Simulation summary

r2SCAN+D4 gives CaNa2KH5 (space group Immm) (remark: without LO-TO splitting) a highest optical phonon frequency at Γ of 1473 cm^-1.
PET-OMat-S (machine-learned potential) gives Zn2AuTi3 (space group P4mm) an elastic modulus C44 of 81.19 GPa and an isotropic Poisson ratio (VRH) of 0.351.
GGA-PBEsol predicts that tI16-B2CO (under 5 GPa) (remark: without LO-TO splitting) has a highest optical phonon frequency at Γ of 1228 cm^-1.
PBEsol+SOC gives CuNi (space group R-3m) a net spin moment of 0.19 μB/atom.
PET-OMAD-S (machine-learned potential) gives Al2TaTi (space group Pmmm) a heat of formation of -0.33 eV/atom.
GAM predicts that KYS2 (space group R-3m) (+2% biaxial strain in the (11-20) plane) has a mean clamped-ion dielectric constant of 4.434 and a zero-frequency electronic refractive index (directional average) of 2.106.
r²SCAN predicts that Cr2Ir5Au (space group I4/mmm) has an electronic DOS in a window of about ±0.4 eV centered on the Fermi energy of 0.879 states/eV per atom, a near-EF spin polarization of 40.29 %, a highest Gamma-point phonon wavenumber of the calculated cell of 240.1 cm^-1, a highest spin magnetic moment among all atomic sites of 2.802 μ_B and a ΔH_mix relative to CrIr3 (Pm-3m) and CrAu3 (Pm-3m) of 161.8 meV atom⁻¹.
SevenNet-0 (machine-learned potential) gives Co2FeAl (space group Fm-3m) (+1.5% uniaxial strain along [111]) (remark: without LO-TO splitting) a highest optical phonon frequency at Γ of 315 cm^-1.
GGA-PBEsol predicts that W4C3 (space group I4/mmm) has a volume of 11.2 Å³/atom.
r²SCAN gives AuRbH2 (space group R-3m) an electron effective mass of 0.56 m0.
GGA-PBEsol predicts that Nb3Ta4 (space group P6/mmm) (biaxial ε∥ = -1.2%, (0001) plane) (remark: doubtful) has a strain energy per atom of 5.242 meV atom⁻¹.
r²SCAN predicts that AlIn4PSb4 (space group I-4m2) has an electron effective mass of 0.03 m0.
r2SCAN+rVV10 gives Zr4HfSe10 (space group P-3m1) (+3% axial strain along [11-20] at fixed cross-section) a lowest zone-centre optic mode frequency (negative when imaginary) of 12.47 cm^-1.
WC gives rhombohedral perovskite lanthanum gallate (biaxial ε∥ = +1.2%, (0001) plane) a theoretical Eg of 3.25 eV. In the lab, unstrained LaGaO3 (Pnma) shows a band gap of 4.4 eV.
HSE06 gives BaLaAuGa (space group F-43m) a theoretical Eg of 0.00 eV.
r²SCAN gives AlIn4As2NSb2 (space group Cm) a theoretical Eg of 0.00 eV.
LDA predicts that Ga2NSb (space group Pmc21) (-1.2% uniaxial strain parallel to [100]) has an electronic DOS in a window of about ±0.2 eV centered on the Fermi energy of 0.214 states/eV per atom.
HLE17 predicts that Cu2NaKTe2 (space group P-3m1) has a harmonic mean of the directional hole effective masses of 0.291 m0.
SevenNet-0 (machine-learned potential) predicts that Al4AgCu3Mg4 (space group P2/m) has a shear sound speed (polycrystalline) of 2.413 km/s and a Debye temperature from elastic constants of 316.8 K.
r²SCAN gives GeSi5 (space group Imm2) a GH of 67.53 GPa, a polycrystalline Young's modulus (Hill) of 163.2 GPa, an isotropic Poisson ratio (VRH) of 0.208, a theoretical Vickers hardness (Hv, empirical model) of 10.20 GPa and a polycrystalline P-wave velocity of 7.984 km/s.
r2SCAN+D3(BJ)-ATM predicts that VGe2 (vanadium digermanide) (space group I4/mmm) has an electronic DOS in a window of about ±0.2 eV centered on the Fermi energy of 0.402 states/eV per atom and a mean Fermi speed of 5.231 10⁵ m/s.
HSE06 predicts that Al3PSb2 (space group I-4m2) (under 3 GPa) has a theoretical Eg of 1.50 eV.
LDA gives Zn3Cu2Rh (space group P4/mmm) (remark: doubtful: it includes the strain energy of another functional's geometry) a heat of formation of -0.20 eV/atom.
GGA-PBEsol predicts that RbKSiF2Cl4 (space group Cm) has a heat of formation of -2.13 eV/atom.